When GeTa₃ (Pm-3m) is calculated with DFT (LDA), the density of states N(E) averaged over approximately E_F ± 0.2 eV is 0.860 states/eV per atom.

We ran SCAN on Al₂CaO₆Sr (P4/mmm) (at 3 GPa) and found that its density of states N(E) averaged over approximately E_F ± 0.2 eV is 0.606 states/eV per atom.

When unstrained Fe (bcc, Im-3m) is measured, the ordered moment is 2.2 μB (for Fe, 0 K, neutron diffraction). We ran DFT (LDA) on Fe (Im-3m) (+0.8% biaxial strain in the (001) plane) and found that its density of states N(E) averaged over approximately E_F ± 0.2 eV is 1.031 states/eV per atom, its average electron speed at the Fermi level is 4.164 10⁵ m/s, its spin polarisation of the electronic states near the Fermi level is 32.50 %, its largest atomic spin magnetic moment is 1.958 Bohr magnetons, its total energy per atom referenced to zero strain is 1.348 meV per atom and its average in-plane normal stress (+ tensile, − compressive) is 2.727 GPa.

Experimentally, CoPt (P4/mmm) has an ordered moment of 1.7 μB (powder, for Co, neutron diffraction). When Bh CoPt is calculated with optB86b-vdW, the density of states N(E) averaged over approximately E_F ± 0.2 eV is 1.022 states/eV per atom, the average electron speed at the Fermi level is 3.601 10⁵ m/s, the spin polarisation of the electronic states near the Fermi level is -64.30 % and the largest atomic spin magnetic moment is 1.879 Bohr magnetons.

We ran DFT-PBE on beta-ZrSi (Cmcm) (-2.25% biaxial strain in the (010) plane, other dimensions held) and found that its density of states N(E) averaged over approximately E_F ± 0.2 eV is 0.270 states/eV per atom, its total energy per atom referenced to zero strain is 21.13 meV per atom and its average in-plane normal stress (+ tensile, − compressive) is -8.969 GPa.

When B₈FeMn (P2/m) (+2.25% shear strain between [100] and [010]) is calculated with DFT-r2SCAN, the density of states N(E) averaged over approximately E_F ± 0.2 eV is 0.160 states/eV per atom, the spin polarisation of the electronic states near the Fermi level is -25.67 % and the largest atomic spin magnetic moment is 0.677 Bohr magnetons.

When Mo3RuCo2Si3 (P3m1) is calculated with DFT-PBE, the density of states N(E) averaged over approximately E_F ± 0.2 eV is 0.640 states/eV per atom.

We ran optB88-vdW on RuSi₂ (Fm-3m) (on the lattice of CoSi2) and found that its density of states N(E) averaged over approximately E_F ± 0.2 eV is 0.609 states/eV per atom and its average electron speed at the Fermi level is 6.507 10⁵ m/s.

When TiWCN (P3m1) (-1% uniaxial strain along [0001]) is calculated with DFT (LDA), the density of states N(E) averaged over approximately E_F ± 0.2 eV is 0.532 states/eV per atom, the average electron speed at the Fermi level is 2.420 10⁵ m/s, the largest atomic spin magnetic moment is 0.000 Bohr magnetons, the total energy per atom referenced to zero strain is 2.487 meV per atom and the axial stress under uniaxial loading (tensile positive) is -8.564 GPa.

We ran LDA (VWN) on CuNb₂Pt (P4/mmm) (on the lattice of Zr2PtCu) and found that its density of states N(E) averaged over approximately E_F ± 0.2 eV is 1.313 states/eV per atom and its average electron speed at the Fermi level is 2.555 10⁵ m/s.

When Hf₂NiSi₄V (Pm) is calculated with DFT-r2SCAN, the density of states N(E) averaged over approximately E_F ± 0.2 eV is 0.520 states/eV per atom.

When epsilon-OTi is calculated with DFT (LDA) (remark: doubtful), the density of states N(E) averaged over approximately E_F ± 0.2 eV is 0.136 states/eV per atom.